DFT results

Ni2Mg (space group No. 227) / r²SCAN / shortest Ni–Ni distance 2.38 Å / Mg–Ni nearest-neighbor distance 2.80 Å
Rh4Sb3As (space group Pm) / r²SCAN / Rh–As nearest-neighbor distance 2.43 Å / Rh–Sb nearest-neighbor distance 2.58 Å
ZnAu2Cu9 (space group No. 123) / r²SCAN / ε_1 at 633 nm -11 / absorptive part ε_2 of the complex permittivity for 633 nm light 6.3
Ce2NiF10·8H2O (space group P21/c) / r²SCAN+U+rVV10 / E_VBM − E_VBM(opposite spin) 0.06 eV / opposite-spin conduction band edge above the CBM 0.00 eV
AlZn2MgLa (space group No. 119) / r²SCAN / bare plasma frequency ω_pl 4.60 eV / root mean square (RMS) electron velocity on the Fermi surface 6.02 ×10⁵ m/s / resistivity–mean free path product (ρλ) 14.9 ×10⁻¹⁶ Ω m² / ħω_p,min 4.59 eV / max. plasma freq. 4.62 eV / product of resistivity and electron mean free path along the most favourable axis 14.6 ×10⁻¹⁶ Ω m²
Ti2ZnBaO6 (space group No. 15) / r²SCAN / effective hole mass along a direction tilted 6° from the normal to the b–c plane 1.6 m₀ / effective hole mass parallel to b 2.5 m₀ / m_h* (6° from c) 8.6 m₀
MoAmBa2O6 (space group No. 12) / r²SCAN+U / magnetic moment 0.00 μB/atom
Ba2AsP (space group No. 8) / r²SCAN+rVV10 / E_hull 64 meV/atom / cohesive energy 3.99 eV/atom / volumetric mass density 4.97 g/cm3
YVO3 (space group P63cm) / r²SCAN+U / volume 12.6 Å³/atom [experimental value: YVO3 (Pnma): volume = 11.14 Å³/atom (diffraction)]
WFeN2 (space group No. 194) / r²SCAN / site-averaged Fe spin moment (incl. induced contributions) 3.87 μ_B
C30H24N6 (space group No. 2) / r²SCAN+rVV10 / volume 10.3 Å³/atom
V2KSbO8 (space group No. 12) / r²SCAN / number of 3p electrons per potassium atom in filled states 6.0 / mean energy of the filled potassium 3p states measured from the valence band edge -10.60 eV / number of 3d electrons per vanadium atom in filled states 2.9 / mean energy of the filled vanadium 3d states measured from the valence band edge -2.87 eV / number of 5s electrons per antimony atom in filled states 0.6 / mean energy of the filled antimony 5s states measured from the valence band edge -7.90 eV
Ga2NiTi3C (space group No. 227) / r²SCAN / Im ε_inter at ħω = 3 eV 12 / Im ε_inter at ħω = 5 eV 13
Pt2NiCoLa8 (space group No. 10) / r²SCAN / volume 31.7 Å³/atom
AuPd3Ca2Sb4 (space group No. 115), 121Sb Mössbauer spectrum / r²SCAN / average Mössbauer isomer shift (IS) referenced to InSb 0.14 mm/s
BaGeP2 (space group C2/c) / r²SCAN+rVV10 / density-of-states mass of conduction electrons 0.44 m₀ / N_C (300 K) 7.3e+18 cm^-3 / energy difference between the first and second conduction bands 0.18 eV / effective mass of a hole (m*_h) 1.2 m₀ / effective hole mass for density of states calculations 3.7 m₀ / N_V (300 K) 1.8e+20 cm^-3